MEAM (force field) gives MnFe2Co [No. 65] a volume of 11.7 Å³ per atom.
rev-vdW-DF2 gives I replacing Te in WTiSe2Te2 [No. 187] (1 in 8) a substitution energy of -0.07 eV.
PBE predicts that C40 VSi2 [No. 180] has a density of states within about 0.4 eV of the Fermi level of 0.463 states/eV per atom.
PET-OMAD-S (machine-learned potential) gives γ-SnF2 [P41212] a volume of 17.5 Å³ per atom. Experimentally, SnF2 (P212121) has a volume of 18.11 Å³/atom (diffraction).
MEAM (force field) gives TiAl (11-20) [No. 187] (10.1 Å film) a surface energy of 1.79 J/m².
PBEsol gives rock salt NaBr (110) (12.5 Å film) an electron affinity of 2.33 eV. As measured, NaBr (Fm-3m) has an electron affinity of 0.4 eV (experimental parameter quoted from the review by Poole et al.).
r2SCAN predicts that ScGa3O6 [No. 146] (remark: doubtful: it includes the strain energy of another functional's geometry) has a formation energy of -2.50 eV per atom.
PET-MAD-S 1.6 (machine-learned potential) predicts that InAlN2 (11-20) [No. 156] (6.6 Å film) has a surface energy of 1.57 J/m².